DFT results

dibarium silicate (P2_1/m, No. 11); HSE06; heat of formation -3.04 eV per atom [experimental value: Ba2SiO4 (Pnma): formation enthalpy -2297 kJ/mol (298 K, calorimetry)]